Calculated properties

We ran r2SCAN+U on F6Ni2Pd (space group #136) and found that its highest magnetic moment on any atom is 1.74 μB, its J_s is 0.00 T and its energetic preference for ferromagnetism over the lowest-lying alternative ordering is -33 meV per magnetic atom. We ran r²SCAN on CsNa2Mn3As3 (space group P4/nmm) and found that its mass per unit volume is 4.34 g/cm³, its formation energy ΔE_cp relative to the most competing phases is 59 meV per atom and its cohesive energy E_c is 2.96 eV per atom. When BaO2Pd (space group #123) is calculated with HSE, the atomic volume is 16 Å³/atom. We ran r²SCAN on beryllium telluride (space group #129) and found that its E_f is -0.3 eV per atom. When CoF4 (space group Cccm) is calculated with r2SCAN+U, the magnetic moment is 0.0 μ_B/atom. We ran HSE on LuBi(BO3)2 (space group P-1) and found that its calculated minimum direct band gap is 5.74 eV. We ran r²SCAN on AsLa4P2 (space group #122) and found that its atomic volume is 27 Å³/atom. In the lab, TlF (orthorhombic, Pbcm) shows a density of 8.36 g/cm³. When TlF (space group Fm-3m) (no spin) is calculated with r2SCAN+U, the mass per unit volume is 8.60 g/cm³. We ran r²SCAN on Bi3Ca5O12 (space group #189) and found that its atomic volume is 14 Å³/atom. When alpha-ferrous molybdate is calculated with r2SCAN+U, the calculated minimum direct band gap is 1.40 eV. We ran HSE on MgAlF5 (space group Cm) and found that its calculated minimum direct band gap is 9.40 eV, its mass per unit volume is 2.92 g/cm³ and its formation energy ΔE_cp relative to the most competing phases is 81 meV per atom. We ran r²SCAN on lanthanum oxyselenide (space group #164) and found that its mass per unit volume is 6.21 g/cm³ and its formation energy ΔE_cp relative to the most competing phases is -117 meV per atom. We ran r2SCAN+U on CdF6Fe (space group #5) (element: Li) and found that its mean binding energy of lithium in the interstices is 6.60 eV per atom, its mean lithium intercalation potential is 6.60 V, its volumetric swelling on lithium uptake is 2.1 %, its energy above competing phases after full Li insertion is -7 meV per atom and its average Li intercalation voltage is 6.60 V. When cubic double perovskite Ba2MgO6Os is calculated with r²SCAN, the atomic volume is 13 Å³/atom. We ran r2SCAN+D3 on K3VO4 (space group I-42m) and found that its magnetic moment is 0.0 μ_B/atom. When betaII-dilithium manganese silicate is calculated with GGA-PBE, the highest magnetic moment on any atom is 3.93 μB, the J_s is 0.00 T and the energetic preference for ferromagnetism over the lowest-lying alternative ordering is -13 meV per magnetic atom. We ran GGA-PBE on Li3Si (space group #194) and found that its calculated energy band gap is 0.0 eV. When AgCuB2S4 (space group I-4) is calculated with HSEsol, the calculated energy band gap is 2.8 eV. In experiments on MnB4 (C2/m), the volume is 7.33 Å³/atom (diffraction). When manganese tetraboride (space group #14) (spin-paired calculation) is calculated with r²SCAN, the atomic volume is 7 Å³/atom. We ran r²SCAN on Mn2Fe2Se5 (space group P-4) and found that its calculated energy band gap is 0.7 eV. When potassium metatitanate (space group #36) is calculated with r²SCAN, the atomic volume is 19 Å³/atom. When scheelite cerium(III) vanadate is calculated with r²SCAN, the highest magnetic moment on any atom is 0.93 μB, the J_s is 0.15 T and the energetic preference for ferromagnetism over the lowest-lying alternative ordering is 0.0 meV per magnetic atom. When Al2Ba (space group #227) is calculated with r²SCAN, the E_f is -0.2 eV per atom. As measured, Co0.75Mn0.25 (alloy, Fm-3m) has an ordered moment of 0.6 μB (for Co, average moment) and a saturation moment per atom of 0.5 μB (magnetisation). When Co3Mn (space group #194) is calculated with r²SCAN, the highest magnetic moment on any atom is 3.37 μB, the J_s is 2.22 T, the absolute spin polarisation at the Fermi level is 71 % and the energetic preference for ferromagnetism over the lowest-lying alternative ordering is 38 meV per magnetic atom. When Br6Li2Te (space group #162) is calculated with r2SCAN+rVV10, the mass per unit volume is 4.19 g/cm³, the formation energy ΔE_cp relative to the most competing phases is -10 meV per atom and the cohesive energy E_c is 2.63 eV per atom. When I2MgO2Sr2 (space group #139) is calculated with HSEsol, the E_f is -2.4 eV per atom. We ran GGA-PBE on CaAl2Se4 (space group I-4) and found that its magnetic moment is 0.0 μ_B/atom. We ran HSE on KS6Sn2Tl (space group #1) and found that its calculated energy band gap is 2.5 eV. When MnOCl2·2H2O (space group C2/m) is calculated with r2SCAN+rVV10, the highest magnetic moment on any atom is 2.15 μB, the J_s is 0.00 T and the energetic preference for ferromagnetism over the lowest-lying alternative ordering is -240 meV per magnetic atom. We ran r²SCAN on NiO7WY2 (space group #74) (remark: the magnetic order is undecided) and found that its highest magnetic moment on any atom is 1.61 μB and its J_s is 0.18 T. We ran r²SCAN on Sc2Sn3Zr3 (space group #193) (remark: the magnetic order is undecided) and found that its highest magnetic moment on any atom is 0.18 μB, its J_s is 0.00 T, its absolute spin polarisation at the Fermi level is 0.0 % and its energetic preference for ferromagnetism over the lowest-lying alternative ordering is -3.2 meV per magnetic atom. When B2CsNbO6 (space group #31) is calculated with r2SCAN+rVV10, the E_f is -2.7 eV per atom.